Computed values

At the rMS-RPBEl level, Ge_As (next to 3 Al and 1 In) in ordered In0.5Al0.5P0.75As0.25 (R3m, #160) (1 out of 6) shows a calculated widest gap near the Fermi level of 1.273 eV and a calculated gap between filled and empty levels of 0.000 eV.
At the r2SCAN+D4 level, the (110) surface of LiHTe (Pmc21) (11.2 Å film) shows a calculated smallest direct gap of 2.621 eV.
According to vdW-DF-cx, ZrBaO3 (Imma, #74) has a formation energy of -3.61 eV/atom. When ZrBaO3 (Pm-3m) is measured, the formation enthalpy is -1780 kJ/mol (298 K, Barin's thermochemical tables).
According to PBEsol, half-Heusler SnNiU has a lattice constant a of 6.296 Å. Measurements on SnNiU (F-43m) find a = 6.407 Å (diffraction).